Simulation summary

[PET-OMat-S (machine-learned potential)] tetragonal Hg₂Cd₂S₃Te [No. 99]: average volume per atom = 25.1 Å3/atom
[DFT (PBE)] orthorhombic Hf₈MnCo₂Ni [No. 21]: average volume per atom = 18.1 Å3/atom
[SCAN+rVV10] orthorhombic CO₂ [No. 62], started as Pna21: average volume per atom = 13.0 Å3/atom; vs lab value: CO2 (Pa-3): volume = 14.82 Å³/atom (150 K, diffraction)
[rev-vdW-DF2] In5H9 [I4mm]: average volume per atom = 16.6 Å3/atom
[MACE-MPA-0 (machine-learned potential)] monoclinic La₆As₃PSe₂ [No. 12]: average volume per atom = 28.9 Å3/atom
[r2SCAN+rVV10] trigonal GeSiC [No. 164], -1.2% biaxial strain in the (0001) plane: average volume per atom = 14.4 Å3/atom
[r2SCAN+D3(BJ)] monoclinic Zr₃S₃Se₂Te [No. 8], -1.5% biaxial strain in the (001) plane: average volume per atom = 24.8 Å3/atom
[r2SCAN meta-GGA] orthorhombic ZrNbZn₆ [No. 65], Cmmm order: average volume per atom = 15.6 Å3/atom
[DFT (PBEsol)] tetragonal CrFe₅In₂ [No. 139]: average volume per atom = 13.2 Å3/atom
[MACE-MPA-0 (machine-learned potential)] monoclinic BaSiP₂O₈ [No. 12], -1.6% biaxial strain in the (001) plane: average volume per atom = 12.7 Å3/atom
[DFT (PBEsol)] orthorhombic BaAg₂SiO₃Se [No. 35], +2% biaxial strain in the (100) plane: average volume per atom = 17.9 Å3/atom
[DFT (PBEsol)] tetragonal Ti₄Mn₃Pd [No. 123]: average volume per atom = 13.3 Å3/atom